DFT results

[DFT-LDA] TaTiMoPd (#99): electronic density of states near the Fermi level (within about 0.2 eV) = 0.806 states/eV per atom, mean magnitude of the group velocity on the Fermi surface = 3.421 10⁵ m/s
[BEEF-vdW] BeCd5S4Te2 (#156): Voigt–Reuss–Hill shear modulus = 15.32 GPa, Hill-averaged Young's modulus = 41.35 GPa, c11 = 65.05 GPa, c12 = 35.56 GPa, c13 = 31.38 GPa, c33 = 88.77 GPa
[HLE16] CsSrBi (P4/nmm), at 3 GPa: hole eff. mass (directional harmonic avg.) = 1.105 m_0, median photon energy of the optical transitions = 3.983 eV
[DD-RSH-CAM] nitronium nitrate (nitrogen pentoxide) (#194): theoretical minimum vertical band gap = 6.150 eV
[HSE] BaTiH4 (#166): B0 = 61 GPa
[HSE06+D3(BJ)] SiSe2 (P-3m1): theoretical VBM–CBM gap = 1.03 eV; vs measured: SiSe2 (phase not stated): band gap = 2.4 eV
[r2SCAN+rVV10] HfMoCN (P3m1) (remark: doubtful: it includes the strain energy of another functional's geometry): E_f = -0.59 eV atom⁻¹
[r²SCAN] Co2PtGa3 (#123): E_f = -0.30 eV atom⁻¹
[PET-MAD-S 1.6 (machine-learned potential)] Sc2Cu2Al2InSn (Cmmm), +1.5% biaxial strain in the (100) plane: volume = 18.1 Å3/atom
[MACE-MPA-0 (machine-learned potential)] ordered W0.5Mo0.5O3 (#65): B0 = 155 GPa
[MACE-MPA-0 (machine-learned potential)] CoFe2Si (#225): volume = 11.1 Å3/atom
[TPSS] Ga3Al2P4As (#160): theoretical VBM–CBM gap = 1.27 eV
[HSE] B2 RhIn, -0.5% biaxial strain in the (110) plane: theoretical VBM–CBM gap = 0.00 eV
[rev-vdW-DF2] YRh4Si6 (#121) (remark: doubtful: it includes the strain energy of another functional's geometry): E_f = -0.70 eV atom⁻¹
[GGA-PBEsol] Sc2V2O7 (#12), no spin: theoretical VBM–CBM gap = 0.00 eV
[MACE-MPA-0 (machine-learned potential)] Au7Ag2In2 (#71): Voigt–Reuss–Hill shear modulus = 18.18 GPa, Hill-averaged Young's modulus = 51.25 GPa, Poisson's ratio (Voigt–Reuss–Hill average) = 0.409, polycrystalline longitudinal sound velocity = 2.909 km/s, speed of sound (shear waves, polycrystal) = 1.139 km/s, θD from the mean sound velocity = 142.4 K
[r²SCAN] KHgTe (C2/m): volume = 36.0 Å3/atom
[GAM] FrAg2CuSe2 (#12): theoretical VBM–CBM gap = 1.51 eV
[GGA-PBEsol] B3AlN4 (#38): volume = 7.0 Å3/atom
[r2SCAN+rVV10] ordered CGe0.5Si0.5 (#160), at 4 GPa: electronic density of states near the Fermi level (within about 0.2 eV) = 0.221 states/eV per atom
[SevenNet-l3i5 (machine-learned potential)] NiPd2In3 (P3m1) (remark: without LO-TO splitting): highest optical phonon frequency at Γ = 216 cm⁻¹
[PET-OMAD-S (machine-learned potential)] tin(IV) sulfide, two-dimensional crystal, -1.2% biaxial strain in its plane (remark: without LO-TO splitting): highest optical phonon frequency at Γ = 360 cm⁻¹
[GGA-PBEsol] Na3Sc3Ga2N6 (#174), +1.6% biaxial strain in the (0001) plane, other dimensions held: strain-induced change in total energy = 3.629 meV atom⁻¹, mean biaxial stress (tension positive) = 2.779 GPa
[r²SCAN] ordered Zr0.5Ti0.5O2 (#47): theoretical VBM–CBM gap = 2.28 eV; vs measured: Zr0.5Ti0.5O2 (alloy, Pbcn): band gap = 3.65 eV (diffuse reflectance at room temperature)